optB88-vdW predicts that Hg3SbAs2P3 in Cm (remark: doubtful: it includes the strain energy of another functional's geometry) has an E_f of 0.1 eV per atom.
LDA gives B2Al2N3As in Cmm2 an electronic density of states near the Fermi level (within about 0.2 eV) of 0.097 states/eV per atom.
PBEsol gives Na3As-type lithium phosphide (external pressure of 9 GPa) (remark: without LO-TO splitting) a highest optical phonon frequency at Γ of 583 cm-1.
PBEsol predicts that pyrite-type MgSe2 in Pa-3 has a ρ of 4.568 g/cm^3, a mean nearest-neighbour distance of 2.492 Å, a unit cell dimension a of 6.423 Å and a shortest Mg nearest-neighbor distance of 2.704 Å.
TASK predicts that AuLiP2 in C2/m has a hole effective mass mh* harmonically averaged over directions of 0.283 mₑ.
r²SCAN gives In3Al2P2Sb3 in R3m (+3% biaxial strain in the (0001) plane) a strain energy of 18.47 meV/atom and a mean in-plane stress (negative in compression) of 3.249 GPa.
PET-OMat-S (machine-learned potential) gives In4P2AsSb in I-4 an average volume per atom of 30 A^3/atom.
optB88-vdW gives YGeS in P4/nmm an E_f of -1.5 eV per atom.
HSE06 predicts that OsIn3 in P42/mnm has a minimum optical phonon frequency ω_min at the Γ point (imaginary modes negative) of 52.56 cm-1.
Experiment gives Li2O (Fm-3m) a static permittivity of 8.06 (by infrared reflectivity, on a single crystal). PBEsol gives alpha-lithium oxide a static k value of 7.
BEEF-vdW predicts that Pd2HfMg in Fm-3m has an average volume per atom of 18 A^3/atom.
SevenNet-l3i5 (machine-learned potential) gives inverse Heusler Mn2RuSn in F-43m (-0.5% biaxial strain in the (111) plane) (remark: without LO-TO splitting) a highest optical phonon frequency at Γ of 213 cm-1.
When unstrained CdSe (P63mc) is measured, the volume is 28.05 Å³/atom (diffraction). r²SCAN gives hexagonal cadmium selenide (-2% (10-10) biaxial strain) an average volume per atom of 28 A^3/atom.
PET-MAD-S 1.6 (machine-learned potential) predicts that CsSbTe2 in R3m has a bulk modulus B0 of 24 GPa.
PET-OMAD-S (machine-learned potential) predicts that Ca4MgSe5 in R-3m has an average volume per atom of 24 A^3/atom.
r²SCAN predicts that MoCo in P4/mmm (+2% biaxial strain in the (001) plane, other dimensions held) (remark: without LO-TO splitting) has a highest optical phonon frequency at Γ of 216 cm-1.
r2SCAN+SOC gives AlGa4BP6 in P3m1 a calculated minimum direct band gap of 0.923 eV.
PBEsol gives Y2GeS in R-3m (remark: without LO-TO splitting) a highest optical phonon frequency at Γ of 256 cm-1.
r²SCAN gives Ga4CO4 in I-4 ([110] axis strained uniaxially by +1.5%) a static k value of 8.
SevenNet-l3i5 (machine-learned potential) predicts that ScPd5Sb in P4/mmm has an arithmetic mean of the Voigt and Reuss shear moduli of 38.91 GPa, an E_Hill of 106.1 GPa, an elastic stiffness coefficient c11 of 167.4 GPa, an elastic stiffness coefficient c12 of 105.1 GPa, an elastic stiffness coefficient c13 of 115.9 GPa and an elastic stiffness coefficient c33 of 162.1 GPa.
N12 predicts that strontium tungstate in R-3m has an average volume per atom of 12 A^3/atom.
HSE06 predicts that V2CGa in R-3m has a minimum optical phonon frequency ω_min at the Γ point (imaginary modes negative) of 130.0 cm-1.
r2SCAN+D3(BJ) predicts that Mo2WS4Te2 in Cm has a static k value of 14.
PBEsol gives ordered Cd0.875Zn0.125Te in P3m1 an average volume per atom of 33 A^3/atom.
PET-MAD-S 1.6 (machine-learned potential) predicts that Zn3Hg2S2Te3 in Imm2 (uniaxial ε_[100] = +2%, ε⊥ = 0) (remark: without LO-TO splitting) has a highest optical phonon frequency at Γ of 265 cm-1.
In experiments on unstrained Fe (bc cubic, Im-3m), the density is 7.86 g/cm³ (293 K). r²SCAN predicts that A15 iron (+2.4% (001) biaxial strain) has a ρ of 7.452 g/cm^3, a mean nearest-neighbour distance of 2.374 Å, a shortest Fe–neighbor distance in the first coordination shell of 2.265 Å, a maximum first-shell Fe–neighbour separation r_max of 2.855 Å and a strain perpendicular to the (001) plane of -1.044 %.
PBEsol+SOC predicts that antiperovskite Mn4N in Pm-3m has a calculated bandgap of 0.0 eV.
LDA predicts that Cu3Au-type Ir3Ta (remark: without LO-TO splitting) has a highest optical phonon frequency at Γ of 181 cm-1.
r²SCAN gives TiRh2Ga in P4/mmm a ρλ perpendicular to the c-axis of 13.64 10⁻¹⁶ Ω m² and a c-axis resistivity scaling figure of merit (ρ0λ) of 7.523 10⁻¹⁶ Ω m².
HSE06 predicts that LaAg2Al2 in I4/mmm (+3% uniaxial strain along [110], other dimensions held) (remark: without LO-TO splitting) has a highest optical phonon frequency at Γ of 325 cm-1.
r²SCAN gives AcScWO6 in P312 a static k value of 23.
PET-OMat-S (machine-learned potential) gives Cu2MgSiTe4 in I-42m a minimum optical phonon frequency ω_min at the Γ point (imaginary modes negative) of 46.69 cm-1, a lattice thermal conductivity (κxx + κyy + κzz)/3 at room temperature of 4.067 W/m-K, a phonon thermal conductivity perpendicular to the c-axis at room temperature of 4.396 W/m-K, a lattice thermal conductivity parallel to c (300 K) of 3.410 W/m-K and an orientation-averaged phonon thermal conductivity at room temperature for isotopically pure material of 4.136 W/m-K.